CdCl2-type NiI2 was studied in RPBE, where its spin moment at the Ni site equals 1.31 μ_B. In experiments on it, the ordered moment is 1.6 μB (for Ni, at 4.2 K).

LiCa3OsO6 (R-3c) was studied in SCAN, where its calculated band gap Eg equals 1.5 eV.

ZrO2 (P42/nmc) was studied in revPBE (remark: of the electrons alone, at long wavelengths), where its optical refractive index equals 2.33 and its birefringence equals 0.176. Experimentally, ZrO2 (phase not stated) has a size of the birefringence of 0.07. Experimentally, ZrO2 (tetragonal, P42/nmc) has a refractive index of 2.05 (film, visible region, approximate).

Within rVV10, MgFe2O4 (Imma) is found to have a length of lattice vector a of 5.927 angstrom, a unit-cell edge length b of 6.017 angstrom and a c-axis lattice parameter of 8.340 angstrom.

EuPO4 (P21/c) was studied in DFT-PBE, where its calculated band gap Eg equals 0.0 eV.

HgIn2S4 (Fd-3m) was studied in PBE0, where its calculated smallest direct band-gap energy Eg,dir equals 2.37 eV. Measurements on it find a smallest direct gap of 1.75 eV (optical reflection).

Within HISS, Zn2MoO4(SeO3) (P21) (based on the r2SCAN crystal structure) is found to have a calculated smallest direct band-gap energy Eg,dir of 5.97 eV.

Within MACE-MPA-0 (a learned potential that was trained on PBE), at its own relaxed structure and not DFT's, Sc5Pb3 (P63/mcm) is found to have a heat of formation of -0.5 eV per atom. Experimentally, it has a formation enthalpy of -490 kJ/mol (give or take 0.03, by direct synthesis calorimetry).

Tl4Nb2S11 (P-1) (geometry optimized at the r²SCAN+rVV10 level) was studied in G0W0 from r²SCAN, plus r²SCAN's shift by spin-orbit coupling, where its calculated band gap Eg equals 2.0 eV.

Within vdW-DF3-opt2, Tl-2212 (Tl2Ba2CaCu2O8) is found to have a volume per atom of 15 Å^3/atom. When it is measured, the volume is 14.52 Å³/atom (diffraction).

Within r²SCAN, harmonic, AlTi4N3 (P63/mmc) (remark: without LO-TO splitting) is found to have a top zone-centre optical mode of 612 cm^-1. Measurements on it find a highest zone-centre phonon of 596 cm⁻¹ (highest Raman-active mode, E1g, Raman spectroscopy).

Within revPBE+D3, powellite (CaMoO4) is found to have a length of lattice vector a of 5.243 angstrom and a c-axis lattice parameter of 11.495 angstrom. Measurements on it find a = 5.24, c = 11.46 Å (H0_4).

Within RPBE, CsCl-type TlCl is found to have a maximum phonon frequency at Γ with the non-analytical term correction of 134 cm^-1 and an ωLO(Γ) of 134 cm^-1. Experiment gives it a zone-centre LO phonon of 158 cm⁻¹ (infrared reflectivity oscillator fit).

Li2PbGeS4 (I-42m) was studied in revPBE+D3, where its calculated smallest direct band-gap energy Eg,dir equals 2.38 eV.

Within SCAN, kagome metal CsTi3Bi5 is found to have a magnetic moment of 0.0 μB/atom.

monoclinic CaSi2O5 was studied in PET-OMAD, Reuss's bound at 300 K, on a structure that the potential relaxed and DFT didn't, where its bulk elastic modulus equals 155 GPa. Experiment gives it a bulk modulus of 178.2 GPa (single crystal, single-crystal X-ray diffraction to 5.9 GPa).